Cs$_{2}$KAlAs$_{2}$ in No. 72 / r²SCAN + SOC / E$_{g}$ (r2SCAN+SOC): 1.33 eV
Sr$_{2}$Ag$_{2}$TeSF$_{2}$ in No. 99 / r²SCAN + SOC / E$_{g}$ (r2SCAN+SOC): 1.29 eV
Ag$_{2}$ZnF$_{8}$ in No. 14 / r²SCAN + SOC / E$_{g}$ (r2SCAN+SOC): 1.34 eV
Ca$_{2}$B$_{8}$O$_{13}$(OH)$_{2}$ in No. 2 / r²SCAN + SOC / E$_{g}$ (r2SCAN+SOC): 6.20 eV
SrReO3 in C2/m / r²SCAN + SOC / E$_{g}$ (r2SCAN+SOC): 0.88 eV
RuSi$_{4}$P$_{4}$ in No. 1 / r²SCAN + SOC / E$_{g}$ (r2SCAN+SOC): 1.63 eV; vs observed: band gap = 1.9 eV (powder, diffuse reflectance)
Ca$_{3}$BiP in No. 127 / r²SCAN + SOC / E$_{g}$ (r2SCAN+SOC): 0.52 eV
CaAgSb in No. 186 / r²SCAN + SOC / E$_{g}$ (r2SCAN+SOC): 0.20 eV
zinc gallium sulfide in No. 111 / r²SCAN + SOC / E$_{g}$ (r2SCAN+SOC): 2.52 eV
CuGaTeS in No. 24 / r²SCAN + SOC / E$_{g}$ (r2SCAN+SOC): 0.59 eV
ordered Cs$_{0.5}$K$_{0.5}$C$_{2}$N$_{3}$ in No. 15 / r²SCAN + SOC / E$_{g}$ (r2SCAN+SOC): 4.81 eV
La$_{2}$MgNiO$_{6}$ in No. 12 / r²SCAN + SOC / E$_{g}$ (r2SCAN+SOC): 1.61 eV
CaPd3O6 in Cmmm / r²SCAN + SOC / E$_{g}$ (r2SCAN+SOC): 0.27 eV
C$_{12}$H$_{10}$N$_{2}$O$_{4}$S in No. 2 / r²SCAN + SOC / E$_{g}$ (r2SCAN+SOC): 2.29 eV
RbBaAlF$_{6}$ in No. 163 / r²SCAN + SOC / E$_{g}$ (r2SCAN+SOC): 6.97 eV
Na$_{5}$NbS$_{4}$Cl$_{2}$ in No. 38 / r²SCAN + SOC / E$_{g}$ (r2SCAN+SOC): 2.57 eV
ordered Cs$_{0.5}$Na$_{0.5}$H in No. 129 / r²SCAN + SOC / E$_{g}$ (r2SCAN+SOC): 3.21 eV
LiPb$_{2}$BiTe$_{4}$ in No. 10 / r²SCAN + SOC / E$_{g}$ (r2SCAN+SOC): 0.00 eV
Cs$_{2}$NaSb in No. 194 / r²SCAN + SOC / E$_{g}$ (r2SCAN+SOC): 0.76 eV
SrAcNpN4 in I4mm / r²SCAN + SOC / E$_{g}$ (r2SCAN+SOC): 0.00 eV
NaLi$_{2}$RhF$_{6}$ in No. 146 / r²SCAN + SOC / E$_{g}$ (r2SCAN+SOC): 2.70 eV
BaSr2MgBr8 in P2/m / r²SCAN + SOC / E$_{g}$ (r2SCAN+SOC): 4.49 eV
Ag$_{2}$VO$_{2}$(AsO$_{4}$) in No. 2 / r²SCAN + SOC / E$_{g}$ (r2SCAN+SOC): 1.67 eV
C7H6AgNO2 in Pna21 / r²SCAN + SOC / E$_{g}$ (r2SCAN+SOC): 2.66 eV
C$_{11}$H$_{13}$N$_{5}$NiOS$_{4}$ in No. 4 / r²SCAN + SOC / E$_{g}$ (r2SCAN+SOC): 1.20 eV
NaBi(CO3)2 in C2/c / r²SCAN + SOC / E$_{g}$ (r2SCAN+SOC): 3.73 eV
Rb$_{2}$UAs$_{2}$S$_{6}$ in No. 12 / r²SCAN + SOC / E$_{g}$ (r2SCAN+SOC): 0.72 eV
TlLa(CO3)2 in C2/c / r²SCAN + SOC / E$_{g}$ (r2SCAN+SOC): 4.60 eV
Cs$_{2}$TiOF$_{4}$ in No. 63 / r²SCAN + SOC / E$_{g}$ (r2SCAN+SOC): 5.02 eV
C$_{34}$H$_{20}$CaO$_{8}$ in No. 2 / r²SCAN + SOC / E$_{g}$ (r2SCAN+SOC): 2.74 eV
CsCoC$_{4}$O$_{4}$ in No. 82 / r²SCAN + SOC / E$_{g}$ (r2SCAN+SOC): 4.13 eV
LiPbI3 in P21/m / r²SCAN + SOC / E$_{g}$ (r2SCAN+SOC): 2.19 eV